## B1 hafnium mononitride
HSE06 results
bulk modulus: 288 GPa
expt.: bulk modulus 306 GPa (rock salt, from single-crystal elastic constants)

## rock-salt NbC (space group Fm-3m)
rVV10 results
bulk modulus: 287 GPa
expt.: bulk modulus 307 GPa (initial value from lattice parameter compression, shock-based marker pressure scale, high-pressure X-ray diffraction)

## Ruddlesden-Popper strontium orthotitanate
LAK results
unit-cell edge length a: 3.915 Å
cell length c: 12.716 Å
expt.: a = 3.89, c = 12.609 Å (tetragonal Ruddlesden-Popper n=1, ceramic, powder XRD)

## Cs3Sb2I9 (space group P-3m1)
r2SCAN+D4 results
formation energy from the elements: -1.02 eV atom⁻¹

## Rh2FeSn (space group I4/mmm)
HSE06+D3 results
average volume per atom: 14.3 A^3/atom

## chalcopyrite cadmium germanium phosphide
AM05 results
formation energy from the elements: -0.10 eV atom⁻¹
expt.: formation enthalpy -97.2 kJ/mol

## copper(I) azide (CuN3) (space group #88)
LDA results
formation energy from the elements: 0.34 eV atom⁻¹
expt.: formation enthalpy 281 kJ/mol

## CsCl-type ScCu
LDA results
unit-cell edge length a: 3.166 Å
expt.: a = 3.256 Å (diffraction)